First-principles data

Compound, Space group, Functional, V/N [Å³/atom], experiment
B2 TiRu, Pm-3m, r²SCAN, 14.5, volume 14.47 Å³/atom (diffraction)